DFT results

HSE06+D3(BJ) predicts that a neutral N-on-Ag antisite defect in AgCN₄H₄ [P1̄] (40-atom supercell) (remark: doubtful: differences from other cells or methods may come from unequal k-meshes, smearings or other settings) has a highest spin magnetic moment among all atomic sites of 1.009 μ_B.
HSE06 predicts that a substitutional Al impurity at the Ge site (AlGe) in scandium silver germanide (ScAgGe) [P-6m2, no. 187] (1/12 substitution) has an electronic DOS in a window of about ±0.4 eV centered on the Fermi energy of 0.179 states/eV per atom.
PBEsol gives a neutral P-on-Al antisite (PAl) (site 2 of 2) in indium gallium aluminum phosphide (InGa$_{2}$Al$_{3}$P$_{6}$) [P-4m2, no. 115] (24-atom cell, μ$_{i}$ = μ$_{i}$(pure element)) a defect formation enthalpy ΔH$_{f}$ of 2.8 eV.
r2SCAN+rVV10 predicts that hexagonal Sb$_{2}$Te has an electronic DOS in a window of about ±0.4 eV centered on the Fermi energy of 0.156 states/eV per atom.
r2SCAN+D3(BJ) predicts that a neutral He interstitial in ScCu2O4 [I41/a] (28-atom cell, from the pure elements) (remark: doubtful: it includes the strain energy of another functional's geometry) has a defect formation enthalpy ΔH$_{f}$ of 2.6 eV.
PBEsol gives a substitutional Sb impurity at the S site (SbS) in ordered Mg$_{0.5}$Zn$_{0.5}$S [P-4m2, no. 115] (1/16 substitution) a net spin magnetisation per cell of 1 μ_B and a highest spin magnetic moment among all atomic sites of 0.278 μ_B.
r²SCAN predicts that intermetallic CaPdAuAl$_{2}$ [Fmm2, no. 42] has an electronic DOS in a window of about ±0.4 eV centered on the Fermi energy of 0.461 states/eV per atom.
MACE-MPA-0+D3(BJ) (machine-learned potential) gives the (1 1 0) wolframite-type ScNbO$_{4}$ surface [P2/c, no. 13] (d$_{slab}$ = 3.7 Å) a surface formation energy of 1.3 J/m2.
r2SCAN+SOC predicts that intermetallic LuIrAl [P-62m, no. 189] (remark: doubtful: it includes the strain energy of another functional's geometry) has an E$_{f}$ of -1.0 eV atom⁻¹.
r²SCAN gives the (11-20) surface plane of potassium copper telluride (KCuTe) [P6$_{3}$/mmc, no. 194] (d$_{slab}$ = 11.0 Å) a computed minimum direct energy gap of 1.657 eV.
HSE06 predicts that CuCNS [Cmc2$_{1}$, no. 36] has a volume of 18 Å³ per atom. Experimentally, CuCNS (Pbca) has a volume of 16.53 Å³/atom (diffraction).
PBEsol+SOC gives a (001) thin film of CeSbTe (thickness: approx. 9 Å) a magnetic moment per atom of 0.2 Bohr magnetons per atom.
LDA gives a substitutional O impurity at the S site (OS) in titanium sulfide (TiS) [P6$_{3}$/mmc, no. 194] (1/18 substitution) an electronic DOS in a window of about ±0.4 eV centered on the Fermi energy of 0.644 states/eV per atom.
HSE06 gives a neutral Si vacancy (VSi) (9-fold site) in magnesium rhodium silicide (MgRh$_{6}$Si$_{4}$) [P-6m2, no. 187] (33-atom host supercell) an electronic DOS in a window of about ±0.4 eV centered on the Fermi energy of 0.375 states/eV per atom.
r²SCAN predicts that a neutral Co-on-Pt antisite (Co$_{Pt}$) (site 1 of 5) in intermetallic VCoPt$_{14}$ [P4/mmm, no. 123] (32-atom host supercell) has an electronic DOS in a window of about ±0.4 eV centered on the Fermi energy of 1.010 states/eV per atom, a spin polarization P close to the Fermi level of 2.17 %, a net spin magnetisation per cell of 12.39 μ_B and a highest spin magnetic moment among all atomic sites of 2.367 μ_B.
PBEsol gives a neutral F self-interstitial (F$_{i}$) in sodium tin gallium fluoride (NaSnGaF$_{6}$) [P312, no. 149] (27-atom cell, μ$_{i}$ = μ$_{i}$(pure element)) a defect formation enthalpy ΔH$_{f}$ of -1.1 eV.
SCAN+rVV10 gives a neutral F vacancy (VF) in BiSF [P6$_{3}$mc, no. 186] (24-atom host supercell) a computed widest band gap in the vicinity of the Fermi level of 0.882 eV and a computed electronic gap between occupied and empty levels of 0.000 eV.
mBEEF predicts that Zr substituting for Sc (14-fold site) in Sc4Pt2NiZn [R-3m] (1 in 16) (remark: doubtful: it includes the strain energy of another functional's geometry) has a ΔE$_{sub}$ of 0.5 eV.
PBEsol predicts that a substitutional Ti impurity at the Mn site (TiMn) in zinc-blende MnN (1/16 substitution) (remark: doubtful: the cells may differ in a second way, such as a distortion that only some of them made, so their differences needn't come from the stated change) has an electronic DOS in a window of about ±0.4 eV centered on the Fermi energy of 0.666 states/eV per atom, a spin polarization P close to the Fermi level of -55.95 %, a net spin magnetisation per cell of 16.15 μ_B and a highest spin magnetic moment among all atomic sites of 1.182 μ_B.
r²SCAN predicts that a (010) thin film of intermetallic NiYb (~10 Å thick, outermost Ni replaced by Pt) (remark: 4f moments left out) has an electronic DOS in a window of about ±0.2 eV centered on the Fermi energy of 0.518 states/eV per atom and a highest spin magnetic moment among all atomic sites of 0.001 μ_B.
B1WC predicts that a substitutional Ni impurity at the Al site (NiAl) (site 1 of 2) in ordered Ga$_{0.75}$Al$_{0.25}$P [P3m1, no. 156] (1/6 substitution) (remark: doubtful: the moment doesn't fit the electron count, so bands are partly filled on this k-mesh) has a computed widest band gap in the vicinity of the Fermi level of 0.702 eV, a computed electronic gap between occupied and empty levels of 0.000 eV, a net spin magnetisation per cell of 1.501 μ_B and a highest spin magnetic moment among all atomic sites of 1.007 μ_B.
LDA predicts that the (0 0 1) intermetallic V$_{3}$W surface [Cmcm, no. 63] (d$_{slab}$ = 8.5 Å) has a WF of 4.6 eV.
PBEsol+SOC gives CsNpCuS3 [Cmcm] an electronic DOS in a window of about ±0.4 eV centered on the Fermi energy of 0.855 states/eV per atom, a highest spin magnetic moment among all atomic sites of 2.781 μ_B and a maximum on-site orbital magnetic moment (absolute value) of 2.962 μ_B.
rigid-ion Morse (force field) predicts that ordered Ba$_{0.75}$Ca$_{0.25}$O [Pm-3m, no. 221] (remark: doubtful: the cell and its end members may not have kept one structure) has an excess enthalpy over a mechanical mixture of Fm-3m BaO and Fm-3m CaO of 122.3 meV/atom.